Simulation summary

[DFT-r2SCAN] CoMoB (P-62m): volume per atom = 10.2 Å^3/atom [experiment: CoMoB (Pnma): volume 10.39 Å³/atom (diffraction)]